- CuAlO2 in Cmcm: SevenNet-l3i5 (machine-learned potential) volume 10.2 Å³/atom; vs experiment: CuAlO2 (R-3m): volume = 10.04 Å³/atom (diffraction)
- Sr2Ni6Sn in C2/m: PET-OMat-S (machine-learned potential) volume 17.1 Å³/atom